First-principles data

## orthorhombic Ge7Sn in Amm2, orthorhombic
PBEsol results
DOS near E_F (about ±0.4 eV): 0.070 states/eV per atom

## rock-salt BrTl in Fm-3m, cubic, neutral H at an interstitial site, 32-atom cell
LDA results
total magnetic moment per cell: 1 μ_B
largest atomic spin magnetic moment: 0.537 μ_B

## rhombohedral MgO3Zn2 in R3, rhombohedral
PBEsol results
E_f: -1.86 eV atom⁻¹

## KTiPBr2 in P-6m2, Se substituting for P, 1 in 7
PBE results
DOS near E_F (about ±0.4 eV): 0.274 states/eV per atom

## Y2GeI2 in R-3m, sheet, 1 layer
LDA results
remark: doubtful: it includes the strain energy of another functional's geometry
E_f: -1.46 eV atom⁻¹

## orthorhombic NiPtSi2Ti2 in Pmc21, orthorhombic
PBE results
remark: without LO-TO splitting
highest Γ-point phonon frequency: 412 1/cm

## orthorhombic Al4As5Ga(100) surface in Imm2, orthorhombic, 6.1 Å film
RPBE results
remark: doubtful: it includes the strain energy of another functional's geometry
surface energy σ: 0.66 J/m²

## InGaSSe, neutral Ga vacancy in a sheet, 36-atom cell
r2SCAN results
remark: doubtful
E_vac − E_F: 5.91 eV

## rhombohedral Al3GaO6 in R3, rhombohedral, neutral Li at an interstitial site, 40-atom cell, from the pure elements
LDA results
E_form: 2.18 eV

## β-Cu2HgI4(101) surface, 16.7 Å film
HSE06 results
computed energy band gap: 1.92 eV
experimental value: Cu2HgI4 (I-42m): band gap 1.96 eV (film, optical measurement)

## cubic Li5Na3O4 in P-43m, cubic
mBJ results
electron effective mass m*: 0.64 m0

## wurtzite InSb(11-20) surface, 6.9 Å film
LDA results
surface energy σ: 0.51 J/m²

## TiSiO4 in C2/m, (100) surface, 8.9 Å film
MACE-MPA-0 (machine-learned potential) results
surface energy σ: 0.83 J/m²

## orthorhombic O4SiSn in C2221, orthorhombic
PBE results
min. optical phonon freq. at Γ (imag. as negative): 58.19 1/cm
direction-averaged optical dielectric constant: 2.718

## Si in C2/m
r2SCAN results
computed energy band gap: 0.43 eV
experimental value: Si (phase not stated): band gap 1.12 eV (298 K, indirect, bulk)

## GaAlPSb in P3m1, (11-20) surface, 4.1 Å film
PET-OMAD-S (machine-learned potential) results
surface energy σ: 0.49 J/m²

## tetradymite-type Sb2SeTe2, ultrathin sheet, 3 layers
LDA results
VBM depth below vacuum: 4.94 eV

## SiZr, (010)-cut slab, about 8 Å thick, with Al for the outermost Si
WC results
E_vac − E_F: 4.01 eV

## monoclinic AlAs2Ga4InP4(010) surface in Cm, monoclinic, 17.8 Å film
HSE06@PBE results
VBM depth below vacuum: 5.55 eV

## zinc-blende ZnS in F-43m, (110) surface, 9.5 Å film
PBE0@PBE results
VBM depth below vacuum: 7.24 eV
experimental value: ionisation energy 7.5 eV ((110) face, photoemission)

## tetragonal Lu2PbPd2(100) surface in P4/mbm, tetragonal, 7.7 Å film
PBEsol results
DOS near E_F (about ±0.2 eV): 0.604 states/eV per atom

## rock-salt TiN in Fm-3m, (110) surface, 10.5 Å film
LDA results
DOS near E_F (about ±0.2 eV): 0.466 states/eV per atom

## rock-salt NSc(001) surface, 4.5 Å film
PET-OMAD-S (machine-learned potential) results
surface energy σ: 1.33 J/m²

## trigonal N3NbZr2(10-10) surface in P-3m1, trigonal, 11.1 Å film
PBEsol results
remark: doubtful: it includes the strain energy of another functional's geometry
surface energy σ: 2.76 J/m²